{"compound": "ReMnAl2", "space_group": "P4mm", "method": "DFT (r2SCAN)", "magnetization M [μ_B/atom]": 0.00}
{"compound": "SrRh₆As₄", "space_group": "I4/mmm", "method": "DFT (r2SCAN)", "V/N [A^3/atom]": 17.4, "experiment": "SrRh6As4 (P-6m2): volume 15.66 Å³/atom (diffraction)"}
{"compound": "Co5Pt", "space_group": "P4/mmm", "method": "DFT (r2SCAN)", "magnetization M [μ_B/atom]": 1.69}
{"compound": "CoMnPN₃", "space_group": "P2₁", "method": "r2SCAN+rVV10", "ρ_calc [g/cc]": 4.94, "formation energy with respect to competing phases [meV/atom]": -16, "atomization energy per atom [eV/atom]": 4.91}